Computed values

In experiments on Mg2PN3 (Cmc21), the band gap is 5.0 eV (powder, diffuse reflectance).
Task: estimate the RS-DDH result for wurtzite-derived Mg<sub>2</sub>PN<sub>3</sub>.
Answer: calculated E<sub>g</sub> 5.76 eV

Task: estimate the r2SCAN result for La<sub>2</sub>Mn<sub>3</sub>ZnSn<sub>4</sub> in P-4m2 (remark: not the ground state).
Answer: electronic density of states near the Fermi level (within about 0.2 eV) 0.483 states/eV per atom, spin polarization near the Fermi level -56.93 % and maximum spin magnetic moment on a single atom 3.756 Bohr magnetons